According to AM05, VPd<sub>2</sub> (space group No. 71) has a calculated band gap of 0.00 eV.
At the DD-RSH-CAM level, KGaF3 (space group P-1) shows a calculated band gap of 9.10 eV.
According to HSE06+D3(BJ), Sn2S3Te (space group P-3m1) has a calculated band gap of 1.12 eV.
At the HSE level, Na<sub>2</sub>Li<sub>2</sub>BaP<sub>2</sub> (space group No. 166) shows a calculated band gap of 1.58 eV.
At the HSE level, AlIn<sub>3</sub>N<sub>2</sub>PAs (space group No. 1) ([001] axis strained uniaxially by -3%) shows a calculated band gap of 0.97 eV.
At the HSE level, Ba<sub>2</sub>HoSbO<sub>6</sub> (space group No. 225) (-4.5% isotropic strain within the (001) plane) (remark: not the ground state) shows a calculated band gap of 5.43 eV.
According to PBEsol+DMFT, AlZr<sub>3</sub>Ti<sub>2</sub> (space group No. 123) has a calculated band gap of 0.00 eV.
At the DD-RSH-CAM+SOC level, Ag<sub>2</sub>O<sub>3</sub> (space group No. 43) (+3% axial strain along [001] at fixed cross-section) shows a calculated band gap of 2.27 eV.
As measured, CdSe (P63mc) has a band gap of 1.8 eV (0 K). According to DFT-LDA, CdSe (space group P6222) has a calculated band gap of 0.00 eV.
According to HSE, Mg<sub>2</sub>SeTe (space group No. 156) (at p = 1.5 GPa) has a calculated band gap of 2.72 eV.
At the AK13 level, HfPd<sub>2</sub>O<sub>6</sub> (space group No. 162) shows a calculated band gap of 1.54 eV.
According to DD-RSH-CAM, Zn<sub>2</sub>Ga<sub>3</sub>AlO<sub>8</sub> (space group No. 166) has a calculated band gap of 6.48 eV.
According to r2SCANh, Sb2Se2Te (space group R3m) (-2% uniaxial strain along [0001]) has a calculated band gap of 0.62 eV.
Experiment gives unstrained NbAs (I41md) a band gap of 0 eV (metallic, no gap). At the N12 level, NbAs (space group No. 109) (under +1.8% shear between [100] and [001]) shows a calculated band gap of 0.00 eV.
According to r²SCAN, TaIr<sub>3</sub> (space group No. 194) has a calculated band gap of 0.00 eV.
According to HSE, K<sub>3</sub>Ag<sub>3</sub>Sb<sub>2</sub> (space group No. 166) has a calculated band gap of 1.77 eV.
According to HSEsol, CdSnSiO<sub>5</sub> (space group No. 15) ([001] axis strained uniaxially by -1.6%) has a calculated band gap of 4.12 eV.
According to HISS, Cd<sub>3</sub>STe<sub>2</sub> (space group No. 164) has a calculated band gap of 0.00 eV.
According to HSE, ScTaAu<sub>8</sub> (space group No. 83) has a calculated band gap of 0.00 eV.
At the DD-r2SCANH level, B<sub>2</sub>PAs (space group No. 115) (-1.5% isotropic strain within the (100) plane) shows a calculated band gap of 1.68 eV.
According to HSE, AgNbWAl<sub>9</sub> (space group No. 42) has a calculated band gap of 0.00 eV.
At the DFT-LDA level, C<sub>2</sub>BrNO (space group No. 2) (at p = 1.5 GPa) shows a calculated band gap of 2.62 eV.
At the HSE level, RbLiSO<sub>4</sub> (space group No. 216) shows a calculated band gap of 6.75 eV.
At the DD-RSH-CAM level, InGaAl2N4 (space group C2/m) shows a calculated band gap of 3.85 eV.